Computed values

r2SCAN+rVV10 run on tetragonal CsPt5Tl2W (001) surface (space group P4/mmm) finished: electron work function = 1.53 eV
HSE06, with the vacuum from r2SCAN+rVV10 run on wurtsalt N2ZnZr (11-20) surface (space group P3m1) finished: HSE06-calculated ionization energy (IE) = 4.66 eV, hybrid-functional (HSE06) electron affinity at the most stable facet = 1.38 eV
r²SCAN run on hexagonal BNi6Si2 (space group P-62m) finished: cell volume per atom = 10.0 A^3/atom; vs experimental value: volume = 10.38 Å³/atom (diffraction)
VASP (PBE) run on Ga incorporated in Si(001) at ε = +2% under H exposure with Δμ(H) = −0.4 eV finished: surface energy per unit area = 0.660 J/m², clearing chemical potential = -0.958 eV, mean value of the surface stress = 0.350 N/m, distance to the nearest boundary in the phase diagram = 0.25 eV, energy change on segregation = -0.454 eV
the Bethe-Salpeter equation (on r2SCAN's bands, from HSE06's gap) run on tetragonal B4CO4 (space group I-4), gap: HSE06 finished: first optically allowed excitonic transition energy (using the HSE06 bandgap) = 6.85 eV
HSE06 defect energies in mass-action equilibrium run on Cu2O, doped with 10^19 cm⁻³ Li, grown at 1100 °C with anion share 0.4 finished: base-10 logarithm of the compensating charge per cubic centimeter = 15.43
PBE run on LaCoSi (space group P4/nmm) finished: cell volume per atom = 20.1 A^3/atom
Our DFT code (LDA) run on Ir/BaZrO3 (BO2 termination, ε = −2%) finished: EOT of the interfacial dead layer = 0.519 Å of SiO₂, work of separation per unit area = 3.11 J/m²
r²SCAN run on cubic BPbY3 (space group Pm-3m) finished: ΔEf = -0.56 eV/atom
r²SCAN run on trigonal GeO6Rb2Te (space group P-31c) finished: ΔEf = -1.60 eV/atom
VASP (PBEsol with hybrid band edges) run on GaSb, doped with 10^20.01 cm⁻³ Cd, grown at 700 °C with anion share 0.9 finished: decimal logarithm of the hole number density per cubic centimetre = 20.01, acceptor level measured from the valence-band edge = 0.0118 eV, log₁₀ solid solubility (cm⁻³) = 20.02, supersaturation of the dopant = -0.00426 eV
PET-MAD corrected by r2SCAN+U, by classical dynamics run on monoclinic BaF7KNi (space group P21/m), element: F, temperature: 800, vacancies: 0 (remark: an upper limit) finished: log Dtr (or upper bound) for F in the ideal lattice from DFT-corrected MLIP MD at T = 800 K = -6.23 cm²/s, log₁₀ of the 800 K F ionic conductivity σ (defect-free lattice, may be an upper limit) = -0.64 log₁₀ of S/cm
r²SCAN run on orthorhombic GeIrTi (112) surface (space group Pnma) finished: surface formation energy = 1.67 J/m²
r²SCAN run on triclinic CaNaO9Sb3 (space group P-1) finished: cell volume per atom = 13.8 A^3/atom
r2SCAN+rVV10 run on triclinic O7Sn2Te (space group P-1) finished: net spin moment = 0.00 μB/atom
Our DFT code (PBE) run on Sc on nitride planes Al·Al·Al·Al·Al·Al·Al·Al·Al·Al·Ga·Ga on GaN at +0% strain, In in channel plane 3 (remark: planes in order from the GaN) finished: sheet density = 26.6 10¹²/cm², mean energy barrier height = 1.63 eV, buckling of the flattest nitride plane = 0.58 angstrom, depth of the two-dimensional electron system (2DES) = 5.82 angstrom, subband splitting energy = 0.966 eV
r2SCAN+rVV10 run on orthorhombic FNpO3 (space group Immm) finished: net spin moment = 0.00 μB/atom
r²SCAN run on rhombohedral F6GaTl (space group R-3) finished: cell volume per atom = 13.3 A^3/atom
r2SCAN+rVV10 run on KLa2PTe2 (space group P-3m1) finished: calculated VBM–CBM gap = 0.93 eV
PBEsol run on 0.66 µm of Ga3InP4, doped to 1e15 cm⁻³ finished: formation energy relative to the binaries = 21.0 meV per atom
r2SCAN+rVV10 run on monoclinic Ce4H7N7 (space group Cm) finished: net spin moment = 0.00 μB/atom
VASP (PBE, initial state) run on H–Si(μ-O)Si–OCH3 surface dimer (strain ε = +2%) finished: O 1s chemical shift = -0.16 eV, Si 2p core-level shift of the left atom = 0.46 eV, right-atom Si 2p core level shift = 0.80 eV
r²SCAN run on orthorhombic C4FeSc3 (001) surface (space group Immm), no spin finished: electron work function = 2.20 eV
r²SCAN run on monoclinic P3Tc2 (space group C2/m) finished: cell volume per atom = 14.3 A^3/atom